t-HfO₂, uniaxially strained by -2% along [001]
functional: PET-OMat-S (machine-learned potential)
lowest optical phonon at the zone centre (negative if imaginary): 70.01 cm⁻¹

Ge₂BiSb₃Te₈ [R3m]
functional: DFT (PBE)
volume: 31.1 Å³ per atom

Ni₂CrGaO₅ [P6₃/mmc]
functional: PBE+U
largest spin moment on one atom: 3.020 μB

ScAl₃O₆ [R3]
functional: MACE-MPA-0+D3(BJ) (machine-learned potential)
elastic constant C44: 112.5 GPa
Poisson's ratio (Hill average): 0.267
longitudinal speed of sound in a polycrystal: 9.612 km/s
transverse speed of sound in a polycrystal: 5.416 km/s
elastic Debye temperature: 854.3 K

Se [P3₁21], -1.2% (0001) biaxial strain
functional: PBE+D3(BJ)
energy relative to the unstrained cell: 1.224 meV/atom
mean in-plane stress, positive in tension: -0.394 GPa

HfGeSi₂O₈ [P1]
functional: DFT (PBEsol)
remark: doubtful
hole mass (harmonic mean over directions): 3.396 m_e

In₃GaPSb₃ [Amm2], in the unit cell of In₃GaAsSb₃
functional: DFT (r2SCAN)
mean distance to the nearest neighbour: 2.639 Å
mean distance from the P site to its 4 nearest neighbours: 2.629 Å

RuNiAgAl₂ [I4mm]
functional: MACE-MPA-0 (machine-learned potential)
volume: 14.3 Å³ per atom

AlC [P63/mmc]
functional: BLYP
volume: 12.1 Å³ per atom

HfTa₄C₅ [R3̄m]
functional: DFT-LDA
remark: doubtful: it includes the strain energy of another functional's geometry
formation energy: -0.76 eV per atom

AgCrO₂ [C2/m], +1.5% (010) biaxial strain
functional: PBE+U
largest spin moment on one atom: 2.813 μB

BaSrF₂Cl₂ [Imma], uniaxially strained by -0.5% along [010]
functional: DFT (PBE)
volume: 22.2 Å³ per atom

Mg5ZnO6 [Cmmm], -0.5% biaxial strain in the (001) plane
functional: rigid-ion Morse (force field)
energy relative to the unstrained cell: 0.495 meV/atom
mean in-plane stress, positive in tension: -1.702 GPa

LiCo₃Fe₃Ge₄ [R3m]
functional: PET-OMat-S (machine-learned potential)
formation energy: -0.18 eV per atom

ZrTa₃Si₄ [Pmm2], under 4.5 GPa
functional: RPBE
calculated band gap: 0.00 eV

GeSi₇ [Pm]
functional: DFT-LDA
shear modulus (Hill average): 64.21 GPa
Young's modulus (Hill average): 156.9 GPa

GaAl₄As₅ [R3m]
functional: PET-OMat-S+D3(BJ) (machine-learned potential)
shear modulus (Hill average): 40.03 GPa
Young's modulus (Hill average): 101.3 GPa

AgAl [Pmmn]
functional: EAM (force field)
remark: doubtful: it relaxed to a cell whose proportions differ from the given one's by over 8%
volume: 16.7 Å³ per atom
expt.: AgAl (R-3m): volume 17.18 Å³/atom (diffraction)

CaF2-type CoSi₂, -1.5% (111) biaxial strain
functional: GFN1-xTB (tight binding)
volume: 13.5 Å³ per atom
expt.: unstrained CoSi2 (Fm-3m): volume 12.87 Å³/atom (diffraction)

In₃PAs₂ [P3m1]
functional: SCAN
calculated band gap: 0.22 eV
expt.: In3PAs2 (alloy, F-43m): band gap 0.7 eV (0 K, transmission edge and photoluminescence)

marcasite-type OsP₂, uniaxially strained by -1% along [100]
functional: DFT (r2SCAN)
remark: doubtful
static dielectric constant: 27.4

trigonal Te, uniaxially strained by -1% along [11̄00]
functional: SevenNet-0+D3(BJ) (machine-learned potential)
remark: doubtful: this method may have relaxed the cell to another structure than the given one
volume: 31.0 Å³ per atom
expt.: unstrained Te (P3121): volume 34.00 Å³/atom (diffraction)

Ba₄Hf₃ZrO₁₀S₂ [P4mm], (001)-plane biaxial strain: +2%, cell clamped out of plane
functional: DFT (PBE)
mean electron effective mass: 0.61 electron masses

AuZn₃ [Pm3̄m]
functional: DFT (PBE)
remark: without LO-TO splitting
highest zone-center phonon frequency: 166 cm⁻¹